First-principles data

AlScY2O6 [P-6m2], neutral interstitial H, 30-atom supercell, referenced to the pure elements
functional: GGA-PBEsol
energy of formation: 2.13 eV

Sn3Ge4Si2C [Cm]
functional: GGA-PBEsol
remark: doubtful: it includes the strain energy of another functional's geometry
formation enthalpy: 0.28 eV per atom

gamma-H2CdO2, Mg-for-Cd substitution, 1-in-6 replacement
functional: GGA-PBEsol
calculated largest Eg near the Fermi energy: 1.810 eV
calculated HOMO-LUMO energy gap ΔEHL: 1.810 eV
expt.: H2CdO2 (P-3m1): band gap 4.45 eV (nanostructure, 40 nm, optical absorption)

SnGe [P3m1], neutral Ge vacancy (site 3 of 4), supercell of 32 atoms, under germanium-rich conditions
functional: PET-OMAD-S (machine-learned potential)
energy of formation: 1.55 eV

Al3PAsSb [P3m1], neutral Al vacancy (next to 3 As and 1 Sb), 24-atom host supercell
functional: GGA-PBE
remark: doubtful
cell spin magnetic moment: 0.305 μ_B
largest atomic spin magnetic moment: 0.017 μ_B

CuPt-ordered AlGaAs2
functional: PET-OMat-S (machine-learned potential)
mean atomic volume: 23.7 Å^3/atom

Al2InP2As [P3m1], (11-20) surface plane, slab thickness = 4.0 Å
functional: GGA-PBEsol
E_vac − E_VBM: 5.72 eV

ZnMg4O5 [C2/m], (100) surface plane, slab thickness = 4.3 Å
functional: DFT-LDA
E_vac − E_VBM: 4.69 eV

In2Au, (110) film, thickness ~9 Å, Pt replacing the outermost Au atoms
functional: GGA-PBEsol
vacuum work function: 4.31 eV

NbSe2 [P63/mmc], sheet, 2 layers
functional: r²SCAN
vacuum work function: 5.69 eV
expt.: NbSe2 (P63/mmc): work function 5.9 eV

MoTiTe4 [P-6m2], Sb-for-Mo substitution, 1-in-4 replacement
functional: DFT-LDA
remark: doubtful: it includes the strain energy of another functional's geometry
substitution energy: 2.68 eV

Pt4Se5S3, sheet
functional: GGA-PBE
remark: doubtful
electron affinity χ: 4.38 eV

WNbTe4 [P-6m2], neutral interstitial H, 24-atom supercell, referenced to the pure elements
functional: rev-vdW-DF2
energy of formation: -0.89 eV

hexagonal Y2O2S [P-3m1], (11-20) surface, 7.6 Å film
functional: HSE06@PBE
electron affinity χ: 1.61 eV

Zn5CdS3Se3 [P3m1], Ga-for-Zn substitution (site 3 of 5), dopant: Ga, 5%
functional: GGA-PBEsol
remark: doubtful: the moment doesn't fit the electron count, so bands are partly filled on this k-mesh
cell spin magnetic moment: 0.558 μ_B
largest atomic spin magnetic moment: 0.138 μ_B

HgTiN2 [P3m1], C substituting for N (4-fold site), 1 in 18
functional: DFT-LDA
remark: doubtful: it includes the strain energy of another functional's geometry
substitution energy: 4.02 eV